DFT results

formula; space group; case; theory; remark; result; measured
AuLaSi; P6_3mc, hexagonal; -; DFT-PBEsol; -; "D(E) averaged from about 0.2 eV below to about 0.2 eV above EF 0.520 states/eV per atom; Hill-averaged shear modulus GH 43.93 GPa; Hill-averaged Young's modulus 114.2 GPa; elastic constant C11 186.0 GPa; elastic constant C12 74.60 GPa; elastic constant C13 71.00 GPa"; -
Fe3Ge; Pm-3m; +0.8% biaxial strain in the (001) plane; DFT-HSE06; without LO-TO splitting; highest optical phonon frequency at Γ 295 cm^-1; -
NaLiAu2F8; C2/m; -; PBE0; -; calculated direct gap Eg,dir 5.335 eV; -
Mo2WTaC4; Pmm2, orthorhombic; -; PET-OMat-S (machine-learned potential); -; "Hill-averaged shear modulus GH 212.7 GPa; Hill-averaged Young's modulus 526.4 GPa; Poisson's ratio (Hill) 0.237; polycrystalline longitudinal sound velocity 7.262 km/s; transverse sound velocity vt of the polycrystalline aggregate 4.261 km/s; elastic Debye temperature θD 637.9 K"; -
hexagonal-diamond Ge; P6_3/mmc, hexagonal; +2.4% biaxial strain in the (11-20) plane, other dimensions held; DFT-PBEsol; -; "E_strained − E_unstrained 13.27 meV atom⁻¹; mean in-plane stress (negative in compression) 3.692 GPa"; -
Ru3AlTa; Cmcm, orthorhombic; -; DFT-r2SCAN; -; D(E) averaged from about 0.2 eV below to about 0.2 eV above EF 0.517 states/eV per atom; -
Ag5Ti; P-62m, hexagonal; -; SOGGA11; -; E_form 0.06 eV/atom; -
AlGa2AsSb2; P3m1, trigonal; +2.25% uniaxial strain along [0001]; DFT-r2SCAN; -; average Poisson strain -0.416 %; -
AgY3O6; P2/m, monoclinic; -; DFT-r2SCAN; without LO-TO splitting; highest optical phonon frequency at Γ 667 cm^-1; -
Hf2ZrCaO7; C2, monoclinic; -; MACE-MPA-0 (machine-learned potential); -; B0 104 GPa; -
Ga2MoWO8F2; P-4m2; -1.6% uniaxial strain along [100]; DFT-PBEsol; -; "E_strained − E_unstrained 1.907 meV atom⁻¹; uniaxial normal stress (compression negative) -2.877 GPa"; -
ordered In0.2Al0.8Sb0.2As0.8; Imm2, orthorhombic; -; MACE-MPA-0 (machine-learned potential); -; atomic volume 25.7 Å3/atom; -
Sc5InN6; P2/m; -; vdW-DF2; -; calculated energy band gap 0.65 eV; -
CaGeN; P4/nmm, tetragonal; +3% uniaxial strain along [001], other dimensions held; DFT-PBEsol; -; "D(E) averaged from about 0.2 eV below to about 0.2 eV above EF 0.178 states/eV per atom; E_strained − E_unstrained 10.99 meV atom⁻¹; uniaxial normal stress (compression negative) 7.067 GPa"; -
TaAu5; C2/m; -; rev-vdW-DF2; doubtful: it includes the strain energy of another functional's geometry; E_form 0.00 eV/atom; -
Mn2Sr2OTe2F2; I4/mmm, tetragonal; -1.5% uniaxial strain along [110], other dimensions held; DFT-r2SCAN; -; "largest atomic spin magnetic moment 4.120 μB; E_strained − E_unstrained 1.853 meV atom⁻¹; uniaxial normal stress (compression negative) -1.987 GPa"; -
Al2Sn3SiO11; P1; -; HSE06+D3(BJ); -; calculated energy band gap 3.09 eV; -
MoSi2-type PdTi2; -; -2.25% uniaxial strain along [100], other dimensions held; MS1; -; "D(E) averaged from about 0.2 eV below to about 0.2 eV above EF 0.584 states/eV per atom; mean Fermi velocity ⟨vF⟩ 4.482 10⁵ m/s; E_strained − E_unstrained 7.592 meV atom⁻¹; uniaxial normal stress (compression negative) -6.119 GPa"; -
Na2SiTeO6; R3; -; ωB97X; -; calculated energy band gap 10.33 eV; -
TaPtAl; Imma; -; HSEsol; -; lowest zone-centre optic mode frequency (negative when imaginary) 62.92 cm^-1; -
InAlGa2Se6; Cm; -; DFT-HSE06; without LO-TO splitting; highest optical phonon frequency at Γ 313 cm^-1; -
RbKNaAs; F-43m; -; DFT (LDA); -; lowest zone-centre optic mode frequency (negative when imaginary) 77.93 cm^-1; -
PbCl4; I-42m; -; vdW-DF-cx; -; atomic volume 32.1 Å3/atom; PbCl4 (C2/c): volume 30.40 Å³/atom (150 K, diffraction)
PbGe2Si2; R3m, rhombohedral; -; r2SCAN+rVV10; doubtful: it includes the strain energy of another functional's geometry; E_form 0.24 eV/atom; -
NaLi2AcP2; P-3m1; -; DFT-PBEsol; doubtful; "mean high-frequency relative permittivity 10.28; directionally averaged long-wavelength refractive index 3.206"; -
SnAg2STe2; P3m1, trigonal; -; DFT-PBEsol; -; B0 70 GPa; -
L21 Co2FeGe; -; -; DFT-r2SCAN; -; net magnetization 1.50 Bohr magnetons per atom; saturation moment per atom 1.425 μB (full-Heusler)
Mg3CdTe4; P-43m; -; BLYP; without LO-TO splitting; highest optical phonon frequency at Γ 249 cm^-1; -
ordered MgGe0.5Si0.5P2; I-4, tetragonal; -; AK13; -; "mean high-frequency relative permittivity 6.691; directionally averaged long-wavelength refractive index 2.587"; -
Al3As2Sb; I-4m2, tetragonal; +1.5% biaxial strain in the (110) plane; DFT-r2SCAN; without LO-TO splitting; highest optical phonon frequency at Γ 371 cm^-1; -
NiSrSeO6; P312, trigonal; -; r2SCAN+rVV10; -; average electron effective mass 2.28 m_e; -
SnZnRuTi; I-4m2, tetragonal; -; DFT-PBEsol; -; "elastic constant C44 43.86 GPa; Poisson's ratio (Hill) 0.416; polycrystalline longitudinal sound velocity 4.746 km/s; transverse sound velocity vt of the polycrystalline aggregate 1.799 km/s; elastic Debye temperature θD 243.3 K"; -